Computed values

Calculations on Tl4TeO5 (P21) with r2SCAN+rVV10 yield a volume per atom of 18.1 Å3/atom.
With r2SCAN, we obtain for MgBe2O3 (Cmc21, orthorhombic) a rigidity modulus of 105 GPa and an E of 265 GPa.
Calculations on LuTa4B4 (Immm) with PBE yield a volume per atom of 13.0 Å3/atom.
Calculations on Li3Co4MnO8 (P-1, triclinic) with r2SCAN (remark: the magnetic order is undecided) yield a magnetic moment per atom of 0.38 Bohr magnetons per atom.
Calculations on RbBaI3 (Cmcm, orthorhombic) with r2SCAN yield a magnetic moment per atom of 0.00 Bohr magnetons per atom.
With r2SCAN, we obtain for Rb2KTaSe4 (Cmc21, orthorhombic) a volume per atom of 35.3 Å3/atom.
Calculations on Ca2PtAl3 (P6/mmm, hexagonal) with a learned potential, on a structure that the potential relaxed and DFT didn't yield a volume after relaxation with a machine-learning interatomic potential instead of DFT of 21.91 Å3/atom, a formation energy from a machine-learning potential on its own relaxed structure without DFT relaxation of -0.496 eV per atom and a ML-potential decomposition energy (negative if stable, structure relaxed by the potential and not by DFT) of 180 meV per atom.
Calculations on Na3RhH6 (P21/c, monoclinic) with r2SCAN yield a formation energy from the elements of -0.39 eV per atom.
With r2SCAN, we obtain for YRhPdP2 (I-4m2, tetragonal) a mass per unit volume of 7.49 g/cm^3, an atomisation energy per atom of 5.15 eV per atom and a total density of states (TDOS) at EF of 0.65 per eV per atom.
With r2SCAN+U, we obtain for Fe2CrVO6 (R3) a maximum on-site magnetic moment of 3.89 μ_B, a saturation magnetisation μ_0M_s of 0.00 T and a min(E_non-FM) − EFM of -160 meV per magnetic atom.
With r2SCAN+rVV10, we obtain for NaOH (P21/c) a rigidity modulus of 21 GPa and an E of 54 GPa.
Calculations on NpFeSi2 (Cmcm) with r2SCAN yield a magnetic moment per atom of 0.00 Bohr magnetons per atom.
With r2SCAN+rVV10, we obtain for K3CoCl5 (P4/mmm, tetragonal) a maximum on-site magnetic moment of 2.53 μ_B, a saturation magnetisation μ_0M_s of 0.00 T and a min(E_non-FM) − EFM of -77.3 meV per magnetic atom.
With r2SCAN+U, we obtain for Li3Co2TaO6 (Fddd) a maximum on-site magnetic moment of 2.60 μ_B, a saturation magnetisation μ_0M_s of 0.00 T and a min(E_non-FM) − EFM of -30 meV per magnetic atom.
Calculations on MnTe (P4/nmm) with r2SCAN+rVV10 yield a mass per unit volume of 5.27 g/cm^3, an energy relative to competing phases of -135 meV per atom and an atomisation energy per atom of 3.55 eV per atom. Experimentally, MnTe (P63/mmc) has a cohesive energy of 585 kJ/mol (heats of formation). Experimentally, MnTe (hexagonal, P63/mmc) has a density of 6 g/cm³ (298 K).
With HSE06 with spin-orbit coupling, we obtain for Cu4TiS4 (I-42m, tetragonal) a computed Eg of 2.46 eV.
Calculations on Sc2CoNi3Sn2 (Pn-3m) with PBEsol yield a volume per atom of 14.6 Å3/atom.
Calculations on CsPrTe2 (R-3m) with PBE yield a formation energy from the elements of -1.42 eV per atom.
With HSEsol, we obtain for LiTaO2 (P63/mmc, hexagonal) a magnetic moment per atom of 0.00 Bohr magnetons per atom.
Calculations on the (331) surface plane of ScTiNi2 (Fm-3m, cubic) (no spin) with r2SCAN yield a surface energy γ of 1.62 J/m^2.
With r2SCAN, we obtain for U2Ge (Pnma, orthorhombic) a mass per unit volume of 13.74 g/cm^3, an energy relative to competing phases of -45 meV per atom, an atomisation energy per atom of 5.27 eV per atom and a total density of states (TDOS) at EF of 1.26 per eV per atom.
Calculations on YAuTe2 (P3m1, trigonal) with r2SCAN+rVV10 yield a volume per atom of 30.4 Å3/atom.
With r2SCAN, we obtain for Fe5CoB2 (Amm2, orthorhombic) a maximum on-site magnetic moment of 3.01 μ_B, a saturation magnetisation μ_0M_s of 2.14 T, a magnitude of the spin polarisation of the Fermi-level density of states of 2 % and a min(E_non-FM) − EFM of 18 meV per magnetic atom.
With r2SCAN, we obtain for Th(CN2)2 (P4/mcc, tetragonal) a magnetic moment per atom of 0.00 Bohr magnetons per atom.
With r2SCAN, we obtain for HfMnGe (P-62m) a magnetic moment per atom of 0.94 Bohr magnetons per atom.
With r2SCAN+rVV10, we obtain for TlBiS2 (R-3m, rhombohedral) a computed Eg of 0.60 eV. In experiments on it, the band gap is 0.4 eV.
Calculations on Ce2Pt3Si5 (Ibam, orthorhombic) with r2SCAN yield a volume per atom of 17.7 Å3/atom.
Calculations on CsBeF3 (Pnma) with r2SCAN+rVV10 yield a volume per atom of 17.5 Å3/atom. In experiments on it, the volume is 18.54 Å³/atom (diffraction).
With r2SCAN, we obtain for Fe2GeO5 (P-1) a formation energy from the elements of -1.68 eV per atom.
Calculations on La2PtCuSn4 (I-42m, tetragonal) with r2SCAN yield a mass per unit volume of 8.45 g/cm^3, an energy relative to competing phases of 173 meV per atom, an atomisation energy per atom of 4.40 eV per atom and a total density of states (TDOS) at EF of 0.72 per eV per atom.
Calculations on TlF3 (Pnma, orthorhombic) with PET-OMAD yield a MLIP-predicted thermal pressure coefficient αK_T at room temperature of 4.33 MPa/K.
Calculations on Ta3CoTe (Pmmn, orthorhombic) with r2SCAN+rVV10 yield a magnetic moment per atom of 0.00 Bohr magnetons per atom.